HfTiSnO6 (P312) by r2SCAN => lattice constant a 5.166 Å, lattice constant c 4.457 Å, density 7.109 g/cm³, mean distance to the nearest neighbour 1.994 Å, shortest distance from Sn to its first shell of neighbours 2.094 Å, longest distance from Sn to its first shell of neighbours 2.094 Å
BaTeF6 (C2/m) by HSE06 (remark: doubtful) => volume 25.5 Å³ per atom [measured: BaTeF6 (Fdd2): volume = 16.11 Å³/atom (diffraction)]
NbIr3 (P6_3/mmc) by HSE06 (remark: doubtful: it includes the strain energy of another functional's geometry) => energy of formation -0.78 eV per atom
LaAuMgSb2 (P3m1) by PBEsol => volume 29.2 Å³ per atom
LiCd2InTe4 (I-42m) by N12 => elastic constant C33 43.17 GPa, elastic constant C44 18.12 GPa, Poisson's ratio (Hill average) 0.315, longitudinal speed of sound in a polycrystal 3.026 km/s, transverse speed of sound in a polycrystal 1.573 km/s, elastic Debye temperature 162.2 K
CaTaP2 (R-3m) by r²SCAN+SOC => energy of formation -1.06 eV per atom
tetragonal YC2 (I4/mmm) by OFR2 => volume 13.6 Å³ per atom [measured: volume = 13.95 Å³/atom (diffraction)]
Sn2TeSe6 (C2/m) by HSE06 => calculated band gap 0.59 eV
Ba3BeN2Se (P4/mmm) by LAK => calculated band gap 0.46 eV
BaAlBO3F2 (P6_3/m) by HSE03 => calculated band gap 8.01 eV [measured: BaAlBO3F2 (P-62c): optical gap = 7.52 eV (UV absorption edge)]
Cu2MnSiSe4 (I-42m), +1.6% biaxial strain in the (001) plane, other dimensions held by PBEsol => largest spin moment on one atom 4.225 μB, energy relative to the unstrained cell 5.143 meV/atom, mean in-plane stress, positive in tension 2.367 GPa
Ti6Nb2Pd3Pt (I4mm) by PBEsol => volume 15.7 Å³ per atom
KGaGe (P6_3/mmc) by HSE06 => volume 28.6 Å³ per atom
Ga2Te5 (I4/m) by HSE06 => calculated smallest direct gap 1.690 eV [measured: Ga2Te5 (I4/m): smallest direct gap = 1.36 eV (film, optical absorption corrected for scattering)]
AgCuCdSiTe4 (I-4) by LDA => energy of formation -0.11 eV per atom
CsMgAgS2 (Cmme) by HISS+SOC => lowest optical phonon at the zone centre (negative if imaginary) 27.02 cm⁻¹
VMnAl (I4mm) by MACE-MPA-0 (machine-learned potential) => elastic constant C44 101.6 GPa, Poisson's ratio (Hill average) 0.255, longitudinal speed of sound in a polycrystal 7.141 km/s, transverse speed of sound in a polycrystal 4.098 km/s, elastic Debye temperature 578.2 K
ordered In2S2Te0.5Se0.5 (Imm2) by r2SCAN => highest zone-centre vibration of the computed cell 345.6 cm⁻¹, energy of mixing from In2S2Te and In2S2Se in the I41md structure 0.868 meV/atom
LiBiCl6 (P312) by PBEsol => volume 24.4 Å³ per atom
Pd4AuSn (C2/m), +1.5% strain along [001], no Poisson relaxation by HSE06 (remark: without LO-TO splitting) => top optical phonon 193 cm⁻¹
ordered GaP0.2As0.8 (I-4m2), same cell size and shape as In5PAs4 by r2SCAN => lowest optical phonon at the zone centre (negative if imaginary) 55.36 cm⁻¹
Mn2RhGe (P4/mmm) by r²SCAN+rVV10 => density of states within about 0.2 eV of the Fermi level 0.445 states/eV per atom, mean Fermi velocity 4.462 10⁵ m/s, spin polarisation near the Fermi level -37.14 %, largest spin moment on one atom 3.798 μB
Rb4Li2BiSb (Amm2), -1.5% [001] uniaxial strain by PET-OMat-S (machine-learned potential) (remark: without LO-TO splitting) => top optical phonon 414 cm⁻¹
Fe5SiAs (P4/mmm) by HSE06 => density of states within about 0.2 eV of the Fermi level 0.315 states/eV per atom, spin polarisation near the Fermi level -16.08 %, largest spin moment on one atom 2.759 μB
Zn2CdHgS3Se (Amm2) by HSE06 => lowest optical phonon at the zone centre (negative if imaginary) 32.19 cm⁻¹
Hg2Mn3S2Te3 (R3m) by PET-OMat-S (machine-learned potential) (remark: not the ground state; without LO-TO splitting) => top optical phonon 285 cm⁻¹
LaCuGe2 (R-3m) by PET-OMat-S (machine-learned potential) => elastic constant C44 40.94 GPa, Poisson's ratio (Hill average) 0.348, longitudinal speed of sound in a polycrystal 4.041 km/s, transverse speed of sound in a polycrystal 1.953 km/s, elastic Debye temperature 238.5 K
LiPdAl2 (Fm-3m) by PBEsol => density of states within about 0.2 eV of the Fermi level 0.227 states/eV per atom, mean Fermi velocity 10.59 10⁵ m/s, Drude plasma energy (mean over directions) 7.117 eV, resistivity times mean free path, ρλ (mean over directions) 10.72 10⁻¹⁶ Ω m²
Hf3Ti2In (Cmmm), at 3 GPa by r2SCAN => volume 19.8 Å³ per atom
Cs5AuO2S (P4/mmm) by LDA => volume 33.5 Å³ per atom
tetragonal LaVO4 (I4_1/amd) by PET-OMAD-S (machine-learned potential) => mean lattice thermal conductivity at 300 K 3.387 W/(m K), lattice thermal conductivity across the c axis at 300 K 2.437 W/(m K), lattice thermal conductivity along the c axis at 300 K 5.288 W/(m K), mean lattice thermal conductivity at 300 K with a single isotope of each element 3.392 W/(m K)
RbAlSi (P6_3/mmc) by M05-2X => calculated band gap 2.40 eV